DFT results

Task: estimate the PBEsol result for the (101) facet of Cu4 Y1 Zn2 [I4/mmm, No. 139] (film 11.6 angstroms in thickness).
Answer: theoretical VBM–CBM gap 0.00 eV

Q: What does PBEsol give for the (112̄0) facet of Al2 C2 Ta1 Ti3 [P3m1, No. 156] (film 7.6 angstroms in thickness)?
A: The theoretical VBM–CBM gap is 0.00 eV.

Task: estimate the HSE06 result for the (110) facet of Al1 Co1 Hf1 Ir1 [F4̄3m, No. 216] (film 6.5 angstroms in thickness).
Answer: theoretical VBM–CBM gap 0.00 eV

Q: What does HSE06 give for Cs2 S1 Te2 Zn2 [C2/m, No. 12]?
A: The theoretical VBM–CBM gap is 2.34 eV.

Q: What does r²SCAN give for the (101̄0) facet of Al1 Au1 Ni1 Zr1 [P3̄m1, No. 164] (film 7.4 angstroms in thickness)?
A: The theoretical VBM–CBM gap is 0.00 eV.

Task: estimate the PBEsol+DMFT result for the (010) facet of Nb1 Pt1 Si1 [Pnma, No. 62] (film 5.7 angstroms in thickness).
Answer: theoretical VBM–CBM gap 0.00 eV

Q: What does r²SCAN give for Cs2 Mg1 Sn1 Te4 [I4̄2m, No. 121]?
A: The theoretical VBM–CBM gap is 1.49 eV.

Q: What does PBEsol+DMFT give for Au1 Co3 N1 [Pm3̄m, No. 221]?
A: The theoretical VBM–CBM gap is 0.00 eV.

Task: estimate the PBEsol+DMFT result for a slab model of the (100) surface of Au1 Ti1 (roughly 14 Å in thickness, outermost Au sites occupied by Cu).
Answer: theoretical VBM–CBM gap 0.00 eV

Task: estimate the sX-LDA result for the (0001) facet of hexagonal lanthanum tribromide (film 6.7 angstroms in thickness).
Answer: theoretical VBM–CBM gap 3.97 eV
In the lab, bulk LaBr3 (P63/m) shows an optical gap of 5.4 eV (10 K, synchrotron luminescence excitation spectra).

Q: What does HSE12s give for the (10-11) surface of Pd7Ag6 [R-3m] (4.4 Å film)?
A: The theoretical VBM–CBM gap is 0.00 eV.

Q: What does HSE06 give for the (101̄1) facet of Ge6 Mg1 Ni6 [P6/mmm, No. 191] (film 7.6 angstroms in thickness)?
A: The theoretical VBM–CBM gap is 0.00 eV.

Task: estimate the HSE06 result for the (11-20) surface of IrCo3Ni2 [P3m1] (6.4 Å film).
Answer: theoretical VBM–CBM gap 0.00 eV

Q: What does HSE06 give for the (010) facet of Mo8 Ti1 [C2/m, No. 12] (film 6.6 angstroms in thickness)?
A: The theoretical VBM–CBM gap is 0.00 eV.

Q: What does mTASK give for the (110) facet of Au1 Ca4 Zn1 [P4/mmm, No. 123] (film 10.3 angstroms in thickness)?
A: The theoretical VBM–CBM gap is 0.00 eV.

Q: What does LDA give for Rb1 Sc5 Se8 [C2/m, No. 12]?
A: The theoretical VBM–CBM gap is 0.96 eV.